* monoclinic Bi5SbTe9 (No. 8), 2D form, 2 layers: PBE0@PBE calculated band-gap energy 1.3 eV
* MoVTe4 (P-6m2): HSE06 largest on-site spin moment 1.441 μ_B
* tetragonal TiRhCoAl (No. 99), (1 1 0) facet, 8.5 Å film: PBEsol workfunction 4.6 eV
* cubic Sr2PbHfO6 (No. 225): MACE-MPA-0 (machine-learned potential) Hill-averaged shear modulus GH 74.54 GPa, E_Hill 190.6 GPa, C11 271.3 GPa, C12 79.67 GPa, C44 62.97 GPa, max. Γ phonon freq. (computed cell) 775.2 1/cm
* Si2SnGe (P-4m2): PBE max. Γ phonon freq. (computed cell) 366.4 1/cm, mixing energy relative to SiGe and SiSn in the F-43m structure 34.96 meV per atom
* hexagonal Ti4SiPd (No. 187), (11-20) facet, 6.7 Å film: PBE near-Fermi-level density of states (DOS, window half-width ≈ 0.2 eV) 1.682 states/eV per atom
* hexagonal Ta2VN3 (No. 189), (10-11) facet, 9.6 Å film: r2SCAN workfunction 3.8 eV
* rhombohedral YSc2In2N5 (No. 160), neutral Y on the Sc site (YSc) (site 2 of 2), 30-atom cell, from the pure elements: PBEsol formation energy 0.5 eV
* NiFe (P-6m2), (11-20) surface, 7.4 Å film: PBEsol (remark: doubtful) spin polarization near EF -68.34 %
* wurtzite CdTe (P63mc): bond-order (force field) atomic volume 34 Å³ per atom [experimental value: CdTe (F-43m): volume = 34.01 Å³/atom (diffraction)]
* cubic MnZn (No. 221), (1 1 0) facet, 12.7 Å film: PBE (remark: not the ground state; doubtful) spin polarization near EF -52.65 %
* trigonal GeSiC (No. 156), (11-20) facet, 5.0 Å film: PBE avg. NN distance rNN 1.852 Å, film thickness (nucleus to nucleus) 4.312 Å, minimum distance between any two atoms 1.487 Å